Task: estimate the DFT (r2SCAN) result for rutile-type iridium dioxide (-2% axial strain in the [110] direction).
Answer: volume 10.5 Å³ per atom
As measured, unstrained IrO2 (P42/mnm) has a volume of 10.68 Å³/atom (diffraction).

Q: What does PET-OMat-S (machine-learned potential) give for Sr<sub>2</sub>K<sub>2</sub>NiO<sub>2</sub>Se<sub>2</sub> (No. 139)?
A: The elastic constant C44 is 21.08 GPa and the Poisson's ratio (Hill average) is 0.275.

Q: What does MS-PBEl give for hcp Ru (P63/mmc) (+2% uniaxial strain along [1-100], other dimensions held)?
A: The theoretical band gap is 0.00 eV.
Measurements on unstrained Ru (hexagonal, P63/mmc) find a band gap of 0 eV (a metal, no gap).

Q: What does DFT-PBEsol give for Hf3ZrTi2Au3Cu3 (Cmm2) (remark: without LO-TO splitting)?
A: The highest zone-center phonon is 254 cm⁻¹.